DFT results

[WC] FePd in R-3m, -3% biaxial strain in the (10-10) plane, other dimensions held: magnetic moment = 1.60 μB per atom [experiment: unstrained Fe0.5Pd0.5 (alloy, Fm-3m): saturation moment per atom 1.604 μB]
[DFT-PBE] MnVO4 in P21/c: magnetic moment = 0.67 μB per atom
[DFT-r2SCAN] Sr3Ru2CoO9 in P-1: magnetic moment = 0.27 μB per atom
[DFT-PBE] MnTi2SnO6 in R3, rhombohedral, (0001) biaxial strain, ε = -1%: magnetic moment = 0.50 μB per atom
[DFT (LDA)] MnNiP2S6 in C2, monoclinic, (001) biaxial strain, ε = -1.2%: magnetic moment = 0.30 μB per atom
[DFT-r2SCAN] Na2FeGeO4 in Pmn21: magnetic moment = 0.50 μB per atom
[DFT-PBE] MnCoNiPb in F-43m, cubic: magnetic moment = 1.31 μB per atom
[DFT-PBE] MnFeSe2 in P-4m2, tetragonal, (001) biaxial strain, ε = -1.2%: magnetic moment = 0.84 μB per atom